DFT results

We ran DFT (r2SCAN) on BaMgPF (space group P4/nmm) and found that its V/N is 22.2 Å^3/atom.
When Cs$_{2}$HfCl$_{4}$F$_{2}$ (space group C2/m) is calculated with r2SCAN+rVV10, the V/N is 28.7 Å^3/atom.
We ran optB86b-vdW on Na$_{2}$Ca$_{2}$N (space group R$\bar{3}$m) and found that its V/N is 27.8 Å^3/atom.
When ThPoTe$_{3}$ (space group P4/nmm) is calculated with rev-vdW-DF2, the V/N is 33.0 Å^3/atom.
We ran DFT (r2SCAN) on BaPd$_{2}$Tl$_{2}$ (space group I4/mmm) and found that its V/N is 25.9 Å^3/atom.
When Y$_{3}$Rh (space group Pnma) is calculated with DFT (r2SCAN), the V/N is 27.3 Å^3/atom.
When KFeSeS (space group C2) is calculated with DFT (r2SCAN), the V/N is 26.7 Å^3/atom.
We ran DFT (PBE) on Nb$_{2}$B$_{2}$C (space group R$\bar{3}$m) and found that its V/N is 10.1 Å^3/atom.
When Li4PdPt3 (space group P-6m2) is calculated with optB86b-vdW, the V/N is 13.7 Å^3/atom.
Measurements on RhPb2 (I4/mcm) find a volume of 21.64 Å³/atom (diffraction). We ran DFT (r2SCAN) on RhPb$_{2}$ (space group I4/mcm) and found that its V/N is 22.2 Å^3/atom.
We ran r2SCAN+rVV10 on Li2SiN2 (space group P42/nmc) and found that its V/N is 8.3 Å^3/atom.
When La$_{2}$CoN$_{3}$ (space group Immm) is calculated with r2SCAN+rVV10, the V/N is 14.6 Å^3/atom.
When ZrTiNi (space group Imma) is calculated with DFT (r2SCAN), the V/N is 16.4 Å^3/atom.
When Zr$_{4}$P$_{3}$Te$_{2}$ (space group P$\bar{3}$m1) is calculated with r2SCAN+rVV10, the V/N is 22.1 Å^3/atom.
When Li$_{7}$F (space group R$\bar{3}$m) is calculated with r2SCAN+rVV10, the V/N is 17.0 Å^3/atom.
Experimentally, Ba2P7Cl (P21/m) has a volume of 25.27 Å³/atom (diffraction). We ran r2SCAN+rVV10 on Ba2P7Cl (space group P21/m) and found that its V/N is 25.2 Å^3/atom.
When CsPd$_{5}$CdS$_{2}$ (space group P4/mmm) is calculated with DFT (PBEsol), the V/N is 19.0 Å^3/atom.
When YNi$_{3}$Be$_{2}$ (space group P6/mmm) is calculated with r2SCAN+rVV10, the V/N is 12.2 Å^3/atom.
We ran DFT (r2SCAN) on YIn$_{7}$P$_{8}$ (space group F$\bar{4}$3m) and found that its V/N is 26.5 Å^3/atom.
When Pd$_{3}$In (space group Pm$\bar{3}$m) is calculated with DFT (r2SCAN), the V/N is 16.0 Å^3/atom.
Experimentally, SrCd (Pm-3m) has a volume of 32.07 Å³/atom (diffraction). We ran DFT (r2SCAN) on SrCd (space group Pm$\bar{3}$m) (ISPIN = 1) and found that its V/N is 33.0 Å^3/atom.
We ran r2SCAN+rVV10 on LuCl3 (space group C2/m) and found that its V/N is 28.2 Å^3/atom.
When Fe2OsIr (space group Fm-3m) is calculated with DFT (r2SCAN), the V/N is 13.2 Å^3/atom.
We ran rev-vdW-DF2 on Hf$_{2}$AsTe$_{4}$Br (space group Pm) and found that its V/N is 27.4 Å^3/atom.